Within MS2, TaMo3SeTe7 (P3m1) (remark: doubtful) is found to have an electronic density of states near the Fermi level (within about 0.4 eV) of 0.282 states/eV per atom. TiSiO4 (Cmmm) (+2% [001] uniaxial strain) was studied in MACE-MPA-0 (machine-learned potential), where its atomic volume equals 9.3 Å3/atom. Sb2Sr2CaFe2O8 (I4/mmm) was studied in PBE+D3(BJ), where its E_form equals -1.85 eV atom⁻¹. Within DFT (PBEsol), diamond cubic Sn is found to have a ν_VRH of 0.275, a hardness (Vickers, empirical estimate) of 3.346 GPa, a vL (polycrystal) of 3.558 km/s, a S-wave velocity of the polycrystalline material of 1.981 km/s and a Debye temperature from elastic constants of 201.0 K. In the lab, Sn (Fd-3m) shows a Debye temperature of 210 K (gray). In the lab, Sn (I41/amd) shows a Vickers hardness of 5 kgf/mm² (typical value), a longitudinal speed of sound of 3.32 km/s (polycrystal, 295 K) and a transverse speed of sound of 1.67 km/s (293 K, isotropic solid). In the lab, Sn (tetragonal, I41/amd) shows a Poisson's ratio of 0.33 (298 K). GeBiSb3Te7 (P3m1) (-1.5% biaxial strain in the (0001) plane) was studied in rev-vdW-DF2, where its E(ε) − E(0) equals 3.217 meV atom⁻¹ and its half-trace of the in-plane stress tensor (compression negative) equals -1.082 GPa. TaMoS2Se2 (P3m1) (-3% biaxial strain in the (0001) plane) was studied in PBE+D3(BJ), where its a equals 3.191 angstrom, its c lattice constant equals 12.47 angstrom, its D_calc equals 7.534 g/cm3, its ⟨dNN⟩ equals 2.457 angstrom, its minimum first-shell distance around Se equals 2.522 angstrom and its maximum first-shell bond length around selenium equals 2.567 angstrom. Within DFT (PBE), Be2Cd2Se3Te (Pmm2) is found to have a compression modulus of 54 GPa. La2ScAlO6 (R-3) ((0001) biaxial strain, ε = +1.6%) was studied in SCAN, where its harmonic average of the effective mass of holes over crystal directions equals 1.034 mₑ, its E(ε) − E(0) equals 7.265 meV atom⁻¹ and its half-trace of the in-plane stress tensor (compression negative) equals 6.213 GPa. Within optB88-vdW, HfMoN2 (P-3m1) (+1.5% uniaxial strain along [1-100]) (remark: doubtful) is found to have an average vF of 3.346 10⁵ m/s. Within PBE0@PBE, PbAgOF (P4/nmm) is found to have a calculated direct band gap of 2.818 eV. Within DFT (PBE), W2VSi6 (C2/m) is found to have a D_calc of 8.092 g/cm3, a ⟨dNN⟩ of 2.582 angstrom, an a of 8.473 angstrom, a lattice constant b of 3.204 angstrom, a c lattice constant of 9.586 angstrom and a cell angle beta (conventional cell) of 112.2 °. Within DFT (PBEsol), Pd3Ir3GeSi2 (P-6) is found to have an atomic volume of 14.2 Å3/atom. PbGeO3 (Pm-3m) was studied in DFT (PBE), where its calculated band gap Eg equals 0.00 eV. When PbGeO3 (phase not stated) is measured, the optical gap is 3.94 eV (powder, nanostructure, flower-like microstructures of nanorods 100-300 nm wide, optical absorption edge). Within rSCAN, CaFeF4 (I4/mcm) is found to have a total magnetic moment per atom of 0.67 μ_B/atom. Within GFN1-xTB (tight binding), PbSi7C8 (P3m1) is found to have an elastic stiffness coefficient c13 of 79.75 GPa, an elastic stiffness coefficient c33 of 413.4 GPa, an elastic stiffness coefficient c44 of 100.5 GPa, a ν_VRH of 0.235, a vL (polycrystal) of 8.985 km/s and a S-wave velocity of the polycrystalline material of 5.285 km/s. Sn5C4Ge (P3m1) was studied in PET-OMAD-S (machine-learned potential) (remark: doubtful: it relaxed to a cell whose proportions differ from the given one's by over 8%), where its compression modulus equals 104 GPa. Fe2Ni2O (Cmmm) (-1.5% [001] uniaxial strain) was studied in DFT (PBE), where its electronic density of states near the Fermi level (within about 0.2 eV) equals 0.599 states/eV per atom, its electron spin polarization in an energy window around EF equals -56.83 % and its largest on-site spin moment equals 2.907 μB. PtCoSi (F-43m) was studied in r2SCAN meta-GGA, where its compression modulus equals 221 GPa. Within DFT-LDA, a 2D sheet of Ga2SeS (in-plane strain: +0.5%, biaxial) (remark: doubtful) is found to have an E_vac − E_CBM of 4.06 eV. Within r2SCAN meta-GGA, cubic CaTiO3 (P = 8 GPa) is found to have an a of 3.810 angstrom, a D_calc of 4.082 g/cm3, a ⟨dNN⟩ of 2.063 angstrom and a ⟨d⟩ from the Ca site to its 12 NNs of 2.694 angstrom. Experiment gives CaTiO3 (E2_1 (perovskite type), Pm-3m) at ambient pressure a = 3.81 Å (listed as cubic, diffraction). Experiment gives CaTiO3 (perovskite, Pnma) at ambient pressure a density of 4 g/cm³ (specific gravity). NbW (R-3m) was studied in DFT (PBEsol) (remark: doubtful: it includes the strain energy of another functional's geometry), where its energy relative to the ordered Cmmm structure equals 1.908 meV atom⁻¹. Within PET-OMat-S (machine-learned potential), Cs3SbAsBr9 (P3m1) is found to have an E_form of -1.30 eV atom⁻¹. YBa2Cu3O7 (Pmmm) (+2% [100] uniaxial strain) was studied in DFT (PBEsol), where its maximum first-shell bond length around barium equals 2.978 angstrom and its average Poisson strain equals -0.689 %. Within MACE-MPA-0 (machine-learned potential), SrZrO3 (R3m) is found to have an atomic volume of 14.9 Å3/atom. Experimentally, SrZrO3 (Pnma) has a volume of 13.79 Å³/atom (diffraction).